Computed values

With r²SCAN, we obtain for a Pd atom occupying an Ir lattice site in Al2Co5Ir [Amm2, #38] (1 in 4) a substitutional energy of 0.14 eV.

With HSE, we obtain for a Zn atom occupying an Au lattice site (4-fold site) in AuKH3 [I4/mmm, #139] (1 in 8) a computed electronic gap between occupied and empty levels of 0.000 eV.

Calculations on the Cu2Y3Mg4 (100) surface [C2/m, #12] (7.7 Å film) with DFT-LDA yield a work function of 3.63 eV.

Calculations on the (100) surface of Sc5CO5 [C2/m] (4.7 Å film) with AM05 yield a density of states within about 0.2 eV of the Fermi energy of 0.223 states/eV per atom.

With PET-OMAD-S (machine-learned potential), we obtain for an Au atom occupying a Pd lattice site (site 2 of 7) in Pd13Pt3 [Amm2, #38] (1 in 26) a substitutional energy of -0.05 eV.

Calculations on MnGa2S3Te [P1] with r²SCAN yield a largest local spin magnetic moment μ_spin of 4.360 μ_B.

In the lab, MgSiO3 (enstatite, Pbca) shows a band gap of 8.8 eV (300 K, normal-incidence specular reflectance). Calculations on MgSiO3 post-perovskite [Cmcm, #63] with HSE yield a computed width of the largest electronic gap close to E_F of 7.100 eV and a computed electronic gap between occupied and empty levels of 7.100 eV.

Calculations on the SnInSb (11-20) surface [P3m1, #156] (4.3 Å film) with HSE (remark: doubtful) yield a conduction band minimum below the vacuum level of 4.04 eV.

With r2SCAN+rVV10, we obtain for a Sr atom occupying a Ba lattice site (site 2 of 3) in Ti4LaBa3O12 [P4/mmm, #123] (1 in 6) a substitutional energy of -0.28 eV.

With r²SCAN, we obtain for the Ir4Ru5 (100) surface [I4/mmm, #139] (16.1 Å film) an average nearest-neighbor distance of 2.614 Å, a slab thickness d between the centres of the outermost atoms of 14.60 Å and a minimum distance between any two atoms of 2.537 Å.

Calculations on a neutral Ba vacancy in BaPd3Ga2 [P6/mmm] (36-atom cell) with r2SCAN+SOC yield a density of states within about 0.4 eV of the Fermi energy of 0.297 states/eV per atom.

With HSEsol, we obtain for a Pt atom occupying a Ti lattice site in AlB2-type TiB2 (1 in 8) a density of states within about 0.4 eV of the Fermi energy of 0.126 states/eV per atom.

Calculations on WTa2Te4S2 [Cm, #8] with PET-MAD-S 1.6 (machine-learned potential) (remark: doubtful: it includes the strain energy of another functional's geometry) yield a formation energy of -0.52 eV per atom.

With EV93, we obtain for the AuCsTe (001) surface [Pmma, #51] (21.8 Å film) a conduction band minimum below the vacuum level of 1.45 eV.

With r2SCAN+D3(BJ), we obtain for the (11-20) surface of NaGaSi [P63/mmc] (6.1 Å film) a surface energy per unit area of 1.13 J/m2.

Calculations on a neutral missing Cu atom in Cu4PdSb [F-43m, #216] (24-atom cell) with r2SCAN+SOC yield a density of states within about 0.4 eV of the Fermi energy of 0.415 states/eV per atom.

With HSE, we obtain for neutral antisite Fe on the Rh sublattice in RhFe4Cr [F-43m, #216] (24-atom cell) a density of states within about 0.4 eV of the Fermi energy of 0.343 states/eV per atom, a near-E_F spin polarization of 46.48 %, a net spin magnetic moment per cell of 60.29 μ_B and a largest local spin magnetic moment μ_spin of 3.172 μ_B.

Calculations on Cu2Na2Rb2SbP [Pm, #6] with MACE-MPA-0 (machine-learned potential) (remark: doubtful) yield an average volume per atom of 27.0 A^3/atom.

Calculations on Zn2Cd2Se3Te [R3m, #160] with Stillinger-Weber (force field) yield a lowest q = 0 optical phonon frequency ν_opt (minus sign if imaginary) of 49.04 cm⁻¹.

With GGA-PBEsol, we obtain for a Ta atom occupying a W lattice site in TiWNb2Si4 [Pmm2, #25] (1 in 4) a substitutional energy of -0.53 eV.

Calculations on Hg2CdMg5Se8 [Cm, #8] with WC (remark: doubtful: it includes the strain energy of another functional's geometry) yield a formation energy of -0.93 eV per atom.

With GGA-PBEsol, we obtain for Mg2CdZnS3Te [Pm] a polycrystalline shear modulus in the Voigt-Reuss-Hill approximation of 17.70 GPa, a Hill-averaged Young's modulus of 48.02 GPa, a highest Γ-point phonon frequency of the simulation cell of 345.0 cm⁻¹, a mixing enthalpy with respect to Pm Cd3ZnS3Te and Pm Mg3ZnS3Te of 12.84 meV atom⁻¹, a Poisson's ratio ν_H in the Hill approximation of 0.357 and a longitudinal sound velocity v_l (polycrystalline) of 4.556 km/s.

Calculations on Al2Cu2Co [I4/mmm, #139] with GGA-PBEsol yield an average volume per atom of 12.8 A^3/atom.

Experimentally, SnCaO3 (Pnma) has a band gap of 4.6 eV (powder, diffuse reflectance). With HSEsol, we obtain for post-perovskite SnCaO3 a computed bandgap of 4.28 eV.